Computed values

orthorhombic NbRu (Pmmn, #59) / DFT-PBEsol / average volume per atom: 15.6 Å^3/atom [experimental value: NbRu (P4/mmm): volume = 15.88 Å³/atom (diffraction)]
hexagonal InYZr (P63/mmc, #194) / hybrid DFT (HSE06) / average volume per atom: 25.2 Å^3/atom
KInSe (Cmcm) / HSE12s / average volume per atom: 29.4 Å^3/atom
FrK2I2Br (Cm) / DFT-PBEsol / average volume per atom: 44.9 Å^3/atom
monoclinic GeO4Sr2 (P21/m, #11) / rigid-ion Morse (force field) / average volume per atom: 16.8 Å^3/atom
Hf3GeO8 (P-43m) / DFT (r2SCAN) / average volume per atom: 10.5 Å^3/atom
Ca4TeSBr2 (P2/m) / hybrid DFT (HSE06) / average volume per atom: 27.7 Å^3/atom
trigonal Al2C3Ta (P-3m1, #164), -2% (10-10) biaxial strain / MACE-MPA-0 (machine-learned potential) / average volume per atom: 10.2 Å^3/atom
AlTaO4 (P2/c) / PET-OMAD-S (machine-learned potential) / average volume per atom: 10.1 Å^3/atom [experimental value: AlTaO4 (C2/m): volume = 11.73 Å³/atom (diffraction)]
tetragonal Ge4MoNi2Zr (P4mm, #99) / DFT (r2SCAN) / average volume per atom: 15.1 Å^3/atom
rhombohedral MgS2Se2Zn3 (R3m, #160), uniaxial strain ε = -1% along [0001] / DFT (LDA) / average volume per atom: 20.8 Å^3/atom
trigonal InSbSn (P3m1, #156), uniaxial strain ε = +1.5% along [0001] / rev-vdW-DF2 / average volume per atom: 30.0 Å^3/atom